Compound, Space group, System, observed, Method, Remark, Result
orthorhombic Pb4S2SeTe, "Pmm2, #25", at 4 GPa, -, PBEsol, doubtful: the gap is so narrow that the bands may be crossed or inverted, calculated direct band gap 0.388 eV
NiIn4, I4/mmm, -, -, r2SCAN, -, E_form 0.00 eV atom⁻¹
trigonal Al2SSe2, "P3m1, #156", at 3 GPa, -, PBE+D3(BJ), doubtful, c 8.729 Å
cubic Mn3Ge, "Pm-3m, #221", same cell size and shape as Ni3Ge, "unstrained Mn3Ge (hexagonal, P63/mmc): ordered moment 2 μB (for Mn, neutron diffraction)", PBE, -, DOS within ~0.2 eV of EF 0.989 states/eV per atom; DOS spin polarization near EF 67.28 %; largest local magnetic moment (spin contribution) 1.609 μ_B
Mo2S3Se, P3m1, -, -, GFN1-xTB (tight binding), doubtful: it relaxed to a cell whose proportions differ from the given one's by over 8%, mean atomic volume 18.5 Å3/atom
zinc blende InSb, "F-43m, #216", +0.8% uniaxial strain parallel to [111], "unstrained InSb (cubic, F-43m): band gap 0.18 eV (300 K)", LDA, -, calculated E_gap 0.00 eV
orthorhombic TaAu3S2Te2, "Cmm2, #35", -, -, LDA, -, E_form -0.30 eV atom⁻¹
hexagonal Ni4Mo3W, "P-6m2, #187", -, -, MACE-MPA-0 (machine-learned potential), -, lowest optical-branch frequency at the BZ center (negative for an imaginary mode) 41.19 cm-1
γ-TiCu, P4/nmm, -, volume 14.22 Å³/atom (diffraction), EAM (force field), -, mean atomic volume 14.8 Å3/atom
Nb3AsP2, Imm2, -2% uniaxial strain along [100], -, PBE, -, mean atomic volume 16.5 Å3/atom
trigonal BaSiCO, "P3m1, #156", -, -, LDA, -, mean atomic volume 17.6 Å3/atom
orthorhombic Ta2SiGe, "Pmmm, #47", -, -, PBE, -, unit-cell parameter a 3.578 Å; b-axis length 3.844 Å; c 4.780 Å; ρ 11.68 g/cm^3; mean nearest-neighbour distance 2.626 Å; minimum first-shell coordination distance d_min of Ge 2.626 Å
Mo4SSe7, Pm, -1% uniaxial strain along [100], -, GLLB-SC, -, calculated direct band gap 1.593 eV
CrVO4-type VFeO4, -, under +0.75% shear between [001] and [010], "unstrained VFeO4 (P-1): ordered moment 4.51 μB (for Fe, the largest of three sites, along the ellipse's major axis, at 2 K, by neutron diffraction)", r2SCAN, not the ground state, largest local magnetic moment (spin contribution) 4.127 μ_B; strain energy per atom 0.142 meV/atom; shear component of the stress tensor 0.517 GPa
K2RhF6, P-3m1, -, -, PBEsol, -, DOS within ~0.2 eV of EF 0.786 states/eV per atom; DOS spin polarization near EF -97.68 %; largest local magnetic moment (spin contribution) 0.527 μ_B
tetragonal Al2YLaO6, "P4/mmm, #123", (001) in-plane biaxial strain of +3%, -, GW (G₀W₀@PBE), -, calculated E_gap 4.01 eV